scandium hafnium zirconium nitride Sc2Hf5ZrN2 (No. 38), -2.25% biaxial strain in the (100) plane / PBEsol / volume: 17.5 Å³ per atom
Ag2ZnC4N4S4 (No. 15) / PET-OMat-S (machine-learned potential) / volume: 22.5 Å³ per atom [observed: volume = 19.50 Å³/atom (178 K, diffraction)]
Sn2SiGe3 (P3m1) / PBEsol / volume: 26.1 Å³ per atom
intermetallic Zr5Sn3 (No. 193) / MACE-MPA-0 (machine-learned potential) / volume: 23.1 Å³ per atom
Ruddlesden–Popper Ca3Mn2O7 (No. 36) / PBEsol / volume: 11.0 Å³ per atom [observed: volume = 11.10 Å³/atom (298 K, diffraction)]
W4S3Se5 (No. 8), +1.5% biaxial strain in the (100) plane / PBE+D3(BJ) / volume: 19.4 Å³ per atom
intermetallic Cu2NiSn (No. 38), +1% biaxial strain in the (001) plane / SevenNet-0 (machine-learned potential) / volume: 13.9 Å³ per atom [observed: unstrained Cu2NiSn (Fm-3m): volume = 13.26 Å³/atom (diffraction)]
cesium palladium iodide Cs2PdI6 (No. 139) / PBEsol / volume: 39.2 Å³ per atom
palladium selenide PdSe (No. 84) / PBEsol / volume: 19.5 Å³ per atom [observed: PdSe (P42/mbc): volume = 19.50 Å³/atom (153 K, diffraction)]
Ta2O5 (Pbam), +1.2% biaxial strain in the (010) plane / LDA / volume: 16.9 Å³ per atom [observed: unstrained Ta2O5 (Pmmm): volume = 12.73 Å³/atom (diffraction)]
Ga2Al2NAs3 (No. 160) / PET-MAD-S 1.6 (machine-learned potential) / volume: 19.9 Å³ per atom
Ta3W3N4 (P4mm) / PBE / volume: 11.8 Å³ per atom